{"formula": "triclinic TaNb4", "sg": "P-1", "xc": "PBEsol", "average volume per atom [Å³ per atom]": 17.6}
{"formula": "hexagonal Ti2CP", "sg": "P63/mmc", "xc": "r²SCAN", "average volume per atom [Å³ per atom]": 12.6}
{"formula": "cubic Al4N3P", "sg": "P-43m", "case": "pressurized to 16 GPa", "xc": "LDA", "average volume per atom [Å³ per atom]": 11.4}
{"formula": "cubic ZrFeRhGa", "sg": "F-43m", "case": "pressurized to 6 GPa", "xc": "HSE06", "average volume per atom [Å³ per atom]": 14.1}
{"formula": "cubic ScZrRuCo", "sg": "F-43m", "xc": "HSE06", "remark": "doubtful: a missing or small moment may come from starting with too little spin, or none", "average volume per atom [Å³ per atom]": 16.1}
{"formula": "tetragonal ZrTiGe", "sg": "P4/nmm", "xc": "PET-OMat-S (machine-learned potential)", "average volume per atom [Å³ per atom]": 18.2}
{"formula": "trigonal In3Sn2", "sg": "P-3m1", "xc": "PBEsol", "average volume per atom [Å³ per atom]": 28.2}
{"formula": "orthorhombic MgHg4STe4", "sg": "Imm2", "xc": "PET-MAD-S 1.6 (machine-learned potential)", "average volume per atom [Å³ per atom]": 32.8}
{"formula": "trigonal SrAl2Si2O8", "sg": "P-3", "xc": "HSE06", "average volume per atom [Å³ per atom]": 13.7}
{"formula": "pyrochlore Ca2Ta2O7", "case": "uniaxial strain ε = -4.5% along [111]", "xc": "MS0", "average volume per atom [Å³ per atom]": 12.7, "observed": "unstrained Ca2Ta2O7 (Fd-3m): volume 12.67 Å³/atom (diffraction)"}
{"formula": "hexagonal CdS", "case": "(0001) biaxial strain, ε = +1.5%", "xc": "Stillinger-Weber (force field)", "average volume per atom [Å³ per atom]": 25.4, "observed": "unstrained CdS (P63mc): volume 25.12 Å³/atom (diffraction)"}
{"formula": "MgZn2O3", "sg": "I-4m2", "xc": "rSCAN", "average volume per atom [Å³ per atom]": 11.8}